First-principles data

PbBa₂GeO₆ (space group P2₁, monoclinic) / GW (G0W0@r2SCAN) / calculated direct band gap 3.539 eV
SbAsO4 (space group I41/a) / DD-r2SCANH / calculated bandgap energy 3.96 eV
LiO (space group P4₂/mnm, tetragonal) / DD-RSH-CAM / calculated bandgap energy 8.76 eV [lab value: LiO (P63/mmc): optical gap 3.0 eV (powder, 295 K, UV/Vis diffuse reflectance)]
Al₄In₂P₃As₃ (space group P3m1, trigonal), on the lattice of Ga2Al4P3As3 / DFT (PBEsol) (remark: without LO-TO splitting) / ω_max(Γ) 485 cm-1